First-principles data

We ran PET-MAD-S 1.6 (machine-learned potential) on Al₂Cu₄Y [I4/mmm] and found that its elastic tensor component C44 is 56.31 GPa, its νH is 0.266, its longitudinal sound velocity vl (polycrystalline) is 5.443 km s⁻¹, its vt (polycrystal) is 3.072 km s⁻¹ and its ΘD (elastic) is 414.8 K.
When AlGa₂InAs₄ [I4̄] is calculated with MACE-MPA-0 (machine-learned potential), the elastic tensor component C44 is 42.14 GPa, the νH is 0.308, the empirical-model Hv is 4.064 GPa, the longitudinal sound velocity vl (polycrystalline) is 4.493 km s⁻¹, the vt (polycrystal) is 2.365 km s⁻¹ and the ΘD (elastic) is 269.0 K.
We ran MACE-MPA-0 (machine-learned potential) on Ni3InSn2 [P6/mmm] and found that its elastic tensor component C44 is 50.75 GPa, its νH is 0.277, its longitudinal sound velocity vl (polycrystalline) is 4.559 km s⁻¹, its vt (polycrystal) is 2.531 km s⁻¹ and its ΘD (elastic) is 323.6 K.
When MnCoP [P4/nmm] is calculated with MACE-MPA-0 (machine-learned potential), the elastic tensor component C44 is 76.26 GPa, the νH is 0.252, the longitudinal sound velocity vl (polycrystalline) is 6.042 km s⁻¹, the vt (polycrystal) is 3.481 km s⁻¹ and the ΘD (elastic) is 505.1 K.
When Pd₅Co₃ [P4/mmm] is calculated with PET-OMat-S (machine-learned potential), the elastic tensor component C44 is 95.89 GPa, the νH is 0.297, the longitudinal sound velocity vl (polycrystalline) is 4.856 km s⁻¹, the vt (polycrystal) is 2.608 km s⁻¹ and the ΘD (elastic) is 361.3 K.
When CdIr₂Sc [Fm3̄m] is calculated with GGA-PBEsol, the elastic tensor component C44 is 108.4 GPa, the νH is 0.347, the longitudinal sound velocity vl (polycrystalline) is 4.447 km s⁻¹, the vt (polycrystal) is 2.154 km s⁻¹ and the ΘD (elastic) is 284.6 K.
We ran MACE-MPA-0 (machine-learned potential) on Zr2FeSi3 [P63/mmc] and found that its elastic tensor component C44 is 78.94 GPa, its νH is 0.281, its longitudinal sound velocity vl (polycrystalline) is 6.773 km s⁻¹, its vt (polycrystal) is 3.741 km s⁻¹ and its ΘD (elastic) is 507.6 K.
When RhFe₃Hf₄ [P4/mmm] is calculated with MACE-MPA-0 (machine-learned potential), the elastic tensor component C44 is 64.50 GPa, the νH is 0.300, the longitudinal sound velocity vl (polycrystalline) is 4.288 km s⁻¹, the vt (polycrystal) is 2.293 km s⁻¹ and the ΘD (elastic) is 303.3 K.
We ran MACE-MPA-0 (machine-learned potential) on La₃Sb₂Te [P3̄m1] and found that its elastic tensor component C44 is 42.44 GPa, its νH is 0.267, its longitudinal sound velocity vl (polycrystalline) is 3.709 km s⁻¹, its vt (polycrystal) is 2.090 km s⁻¹ and its ΘD (elastic) is 211.8 K.
Measurements on PuBi (Fm-3m) find an ordered moment of 0.5 μB (for Pu). When rock-salt plutonium bismuthide is calculated with GGA-PBEsol, the elastic tensor component C44 is 11.82 GPa, the maximum site-projected spin moment is 5.071 μ_B, the νH is 0.291, the longitudinal sound velocity vl (polycrystalline) is 2.815 km s⁻¹, the vt (polycrystal) is 1.529 km s⁻¹ and the ΘD (elastic) is 161.7 K.
We ran GGA-PBEsol on HfSeCl₂ [R3m] (remark: doubtful: the cell is unstable against strain in DFT) and found that its elastic tensor component C44 is 31.13 GPa, its νH is 0.355, its longitudinal sound velocity vl (polycrystalline) is 4.074 km s⁻¹, its vt (polycrystal) is 1.931 km s⁻¹ and its ΘD (elastic) is 239.8 K.
When Mg5ZnSe3Te3 [P3m1] is calculated with PET-MAD-S 1.6 (machine-learned potential), the elastic tensor component C44 is 10.75 GPa, the νH is 0.347, the longitudinal sound velocity vl (polycrystalline) is 4.027 km s⁻¹, the vt (polycrystal) is 1.951 km s⁻¹ and the ΘD (elastic) is 212.2 K.